Experimentally, InN (P63mc) has a formation enthalpy of -4.2 kcal/mol (298 K). With MACE-MPA-0 (machine-learned potential), we obtain for cubic indium mononitride a ΔHf of 0.05 eV atom⁻¹.
With PET-OMat-S (machine-learned potential), we obtain for CoCu3Al2 (R-3m) a ΔHf of 0.20 eV atom⁻¹.
With r2SCAN meta-GGA, we obtain for Ti3HfCN3 (R3m) (remark: doubtful: it includes the strain energy of another functional's geometry) a ΔHf of -1.71 eV atom⁻¹.
Experiment gives HfSiO4 (I41/amd) a formation enthalpy of -2050 kJ/mol (powder, 298 K, drop solution calorimetry). With GGA-PBEsol, we obtain for hafnium(IV) silicate (HfSiO4) (Cmmm) (remark: doubtful: it includes the strain energy of another functional's geometry) a ΔHf of -3.06 eV atom⁻¹.